Computed values

Within PBE, NaMnCr<sub>2</sub>O<sub>6</sub> in C2/c, no. 15 is found to have a largest atomic moment of 3.56 μB, a magnetisation of 0.76 T, a size of the spin polarisation at Fermi level of 100 % and a lead of parallel spins over the best other order of 1 meV per magnetic atom.

Within r²SCAN, Ca<sub>2</sub>LuRuO<sub>6</sub> in Pna2<sub>1</sub>, no. 33 is found to have a largest atomic moment of 1.49 μB, a magnetisation of 0.00 T and a lead of parallel spins over the best other order of -54 meV per magnetic atom.

KBaVP<sub>2</sub> in C2/m, no. 12 was studied in r²SCAN, where its largest atomic moment equals 1.33 μB and its magnetisation equals 0.00 T.

MoP<sub>2</sub>O<sub>7</sub> in C2, no. 5 was studied in r²SCAN+U, where its largest atomic moment equals 1.13 μB, its magnetisation equals 0.00 T and its lead of parallel spins over the best other order equals -3 meV per magnetic atom.

NaMnO<sub>2</sub> in Cmcm, no. 63 was studied in r²SCAN+U, where its largest atomic moment equals 3.32 μB, its magnetisation equals 0.00 T and its lead of parallel spins over the best other order equals -50 meV per magnetic atom. Experiment gives NaMnO2 (C2/m) an ordered moment of 2.92 μB (for Mn, neutron powder diffraction).

Within r²SCAN+U, Cs<sub>2</sub>FeF<sub>4</sub> in I4/mmm, no. 139 is found to have a largest atomic moment of 3.43 μB, a magnetisation of 0.00 T and a lead of parallel spins over the best other order of -22 meV per magnetic atom.

Within r²SCAN+U, SrCrTeO<sub>6</sub> in C2, no. 5 is found to have a largest atomic moment of 1.68 μB, a magnetisation of 0.00 T and a lead of parallel spins over the best other order of -2 meV per magnetic atom.

UNiGe in Pnma, no. 62 was studied in r²SCAN, where its largest atomic moment equals 2.14 μB, its magnetisation equals 0.00 T, its size of the spin polarisation at Fermi level equals 0.0 % and its lead of parallel spins over the best other order equals -45 meV per magnetic atom.

Within r²SCAN, KFeHfTe<sub>4</sub> in Cm, no. 8 is found to have a largest atomic moment of 3.41 μB, a magnetisation of 0.00 T and a lead of parallel spins over the best other order of -213 meV per magnetic atom.

Within r²SCAN+U, Cs<sub>4</sub>Ti<sub>3</sub>F<sub>12</sub> in Immm, no. 71 (remark: the magnetic order is undecided) is found to have a largest atomic moment of 1.28 μB, a magnetisation of 0.07 T and a lead of parallel spins over the best other order of -2 meV per magnetic atom.

Within PBE, GdScSb in P4/nmm, no. 129 is found to have a largest atomic moment of 7.09 μB, a magnetisation of 1.03 T, a size of the spin polarisation at Fermi level of 38 % and a lead of parallel spins over the best other order of 14 meV per magnetic atom.

Within r²SCAN, AlRhF<sub>8</sub> in C2/m, no. 12 is found to have a largest atomic moment of 0.89 μB, a magnetisation of 0.00 T and a lead of parallel spins over the best other order of -2 meV per magnetic atom.

GdNiO3 in Pnma was studied in r²SCAN (remark: the magnetic order is undecided), where its largest atomic moment equals 6.86 μB, its magnetisation equals 1.74 T, its size of the spin polarisation at Fermi level equals 100 % and its lead of parallel spins over the best other order equals 1 meV per magnetic atom. In the lab, it shows a saturation moment per atom of 1.5 μB (powder, in a saturating field, 2 K, magnetization to 14 T).

Within r²SCAN+rVV10, V2O3F2 in Cmmm is found to have a largest atomic moment of 0.80 μB, a magnetisation of 0.00 T, a size of the spin polarisation at Fermi level of 0.0 % and a lead of parallel spins over the best other order of -27 meV per magnetic atom.

Within r²SCAN, CoZnGa3 in R-3m is found to have a largest atomic moment of 0.77 μB, a magnetisation of 0.13 T, a size of the spin polarisation at Fermi level of 12 % and a lead of parallel spins over the best other order of 31 meV per magnetic atom.

Within r²SCAN+U, K<sub>2</sub>Ni<sub>2</sub>CoF<sub>9</sub> in P4/nmm, no. 129 is found to have a largest atomic moment of 3.06 μB, a magnetisation of 0.00 T and a lead of parallel spins over the best other order of -110 meV per magnetic atom.

Within PBE, UMgSn in I4/mmm, no. 139 is found to have a largest atomic moment of 2.58 μB, a magnetisation of 0.00 T, a size of the spin polarisation at Fermi level of 0.0 % and a lead of parallel spins over the best other order of -30 meV per magnetic atom.

Within r²SCAN+U, Li<sub>3</sub>Ni<sub>2</sub>F<sub>9</sub> in P1, no. 1 is found to have a largest atomic moment of 1.62 μB, a magnetisation of 0.17 T and a lead of parallel spins over the best other order of 1 meV per magnetic atom.

Within r²SCAN, Ta<sub>2</sub>VNi<sub>3</sub> in P6<sub>3</sub>/mmc, no. 194 is found to have a largest atomic moment of 0.28 μB, a magnetisation of 0.15 T, a size of the spin polarisation at Fermi level of 27 % and a lead of parallel spins over the best other order of 5 meV per magnetic atom.

Sr2Mn2BiAs3 in Pm was studied in r²SCAN, where its largest atomic moment equals 3.98 μB, its magnetisation equals 0.00 T and its lead of parallel spins over the best other order equals -407 meV per magnetic atom.

Within r²SCAN, NaMoO<sub>2</sub> in C2/m, no. 12 is found to have a largest atomic moment of 1.47 μB, a magnetisation of 0.00 T and a lead of parallel spins over the best other order of -52 meV per magnetic atom.

Within HSE06, cubic RbMnCl<sub>3</sub> is found to have a largest atomic moment of 4.48 μB, a magnetisation of 0.00 T and a lead of parallel spins over the best other order of -42 meV per magnetic atom. Experiment gives RbMnCl3 (phase not stated) an ordered moment of 4.2 μB (for Mn, 4.2 K, from (102) magnetic line, neutron diffraction).

Within r²SCAN, LiNb<sub>2</sub>N<sub>4</sub> in Pmm2, no. 25 is found to have a largest atomic moment of 0.45 μB, a magnetisation of 0.12 T, a size of the spin polarisation at Fermi level of 100 % and a lead of parallel spins over the best other order of 4.2 meV per magnetic atom.

Within r²SCAN+U, Cr<sub>3</sub>VO<sub>6</sub> in P-1, no. 2 is found to have a largest atomic moment of 2.42 μB, a magnetisation of 0.00 T and a lead of parallel spins over the best other order of -28 meV per magnetic atom.

Within r²SCAN, GdCuS2 in P21/c is found to have a largest atomic moment of 6.97 μB, a magnetisation of 0.00 T and a lead of parallel spins over the best other order of -1 meV per magnetic atom.

Rb<sub>2</sub>AgCl<sub>4</sub> in P4/mmm, no. 123 was studied in r²SCAN+rVV10, where its largest atomic moment equals 0.35 μB, its magnetisation equals 0.00 T and its lead of parallel spins over the best other order equals -23 meV per magnetic atom.

Rb<sub>3</sub>Mn<sub>4</sub>CuP<sub>4</sub> in I4/mmm, no. 139 was studied in r²SCAN, where its largest atomic moment equals 3.91 μB, its magnetisation equals 0.00 T and its lead of parallel spins over the best other order equals -448 meV per magnetic atom.

spinel MnSc<sub>2</sub>S<sub>4</sub> was studied in PBE, where its largest atomic moment equals 4.04 μB, its magnetisation equals 0.00 T and its lead of parallel spins over the best other order equals -15 meV per magnetic atom. Experiment gives it an ordered moment of 5.27 μB (cubic spinel, single crystal, for Mn, 1.38 K, single-crystal neutron diffraction refinement).

Within r²SCAN+U, K<sub>2</sub>Mn<sub>5</sub>F<sub>12</sub> in R-3, no. 148 is found to have a largest atomic moment of 4.29 μB, a magnetisation of 0.23 T and a lead of parallel spins over the best other order of -23 meV per magnetic atom.

EuMgF4 in Cmcm was studied in r²SCAN (remark: the magnetic order is undecided), where its largest atomic moment equals 6.80 μB, its magnetisation equals 1.01 T and its lead of parallel spins over the best other order equals 0.0 meV per magnetic atom.

Within r²SCAN+U, Rb<sub>3</sub>CoFe<sub>3</sub>O<sub>8</sub> in P1, no. 1 is found to have a largest atomic moment of 3.65 μB, a magnetisation of 0.00 T and a lead of parallel spins over the best other order of -466 meV per magnetic atom.

2H-BaMnO3 in P63/mmc was studied in PBE, where its largest atomic moment equals 2.20 μB, its magnetisation equals 0.00 T and its lead of parallel spins over the best other order equals -235 meV per magnetic atom. Measurements on it find an ordered moment of 1.31 μB (for Mn, 1.7 K, neutron powder diffraction).